Computed values

DFT-PBEsol gives rhombohedral AlRu4Ta2Ti (space group R-3m) an average volume per atom of 14.6 Å^3/atom. DFT-PBEsol predicts that MgYRh (space group Pnma) has an average volume per atom of 20.0 Å^3/atom. DFT-r2SCAN predicts that melilite-type Pr2Be2GeO7 (remark: not the ground state) has an average volume per atom of 11.8 Å^3/atom. As measured, it has a volume of 11.87 Å³/atom (diffraction). BEEF-vdW gives orthorhombic Zn6AuCu2Ta3 (space group Cmmm) an average volume per atom of 15.4 Å^3/atom. HSE03+SOC predicts that monoclinic Zr4CaSr3N8 (space group C2/m) has an average volume per atom of 14.2 Å^3/atom. N12 gives orthorhombic Re6VTa4Si (space group Amm2) an average volume per atom of 15.1 Å^3/atom. r²SCAN+rVV10 gives monoclinic Pb4Sr2I11Br (space group Pm) an average volume per atom of 42.7 Å^3/atom. PET-OMAD-S (machine-learned potential) predicts that monoclinic Sc4AsTe3Se (space group Cm) has an average volume per atom of 24.7 Å^3/atom. r²SCAN+D3(BJ) gives trigonal FeTaTe2 (space group P3m1) an average volume per atom of 24.2 Å^3/atom. MACE-MPA-0 (machine-learned potential) predicts that monoclinic Cu2C2N2SeS (space group Pm) has an average volume per atom of 18.9 Å^3/atom. MACE-MPA-0 (machine-learned potential) predicts that rhombohedral ZrHfCS (space group R3m) has an average volume per atom of 15.4 Å^3/atom. DFT-PBEsol gives tetragonal Cd4SeSTe2 (space group I-4) an average volume per atom of 30.1 Å^3/atom. DFT-PBEsol predicts that tetragonal HgMgTe2 (space group I-42d) has an average volume per atom of 33.9 Å^3/atom. PET-OMat-S (machine-learned potential) gives NiCu5 (space group P-3m1) an average volume per atom of 11.6 Å^3/atom. DFT-HSE06 gives monoclinic Bi2Au2AgK2Fr (space group C2/m) an average volume per atom of 34.9 Å^3/atom. DFT-PBEsol predicts that Cr2Ag2SbS6 (space group C2/m) has an average volume per atom of 21.9 Å^3/atom. PET-OMAD-S (machine-learned potential) predicts that orthorhombic BiAg4In2Sb (space group Amm2) has an average volume per atom of 21.5 Å^3/atom. PET-OMAD-S (machine-learned potential) predicts that monoclinic Mo2AsS2 (space group P2_1/m) has an average volume per atom of 16.6 Å^3/atom. DFT-PBEsol predicts that hexagonal Ag5Pt (space group P-62m) has an average volume per atom of 16.3 Å^3/atom. SevenNet-0 (machine-learned potential) gives monoclinic NiFeK2Cl6 (space group C2) an average volume per atom of 28.9 Å^3/atom. MACE-MPA-0 (machine-learned potential) gives D022 Ni3Mo an average volume per atom of 12.0 Å^3/atom. In experiments on Ni3Mo (Pmmn), the volume is 11.90 Å³/atom (diffraction). DFT-r2SCAN predicts that monoclinic Mg2Ge2SbAs2P (space group C2) has an average volume per atom of 25.5 Å^3/atom. HSEsol gives monoclinic In2Au3Pd2Ni2 (space group Cm) an average volume per atom of 15.4 Å^3/atom. PET-MAD-S 1.6 (machine-learned potential) gives monoclinic AuAg7Ca2P4 (space group Pm) an average volume per atom of 18.8 Å^3/atom.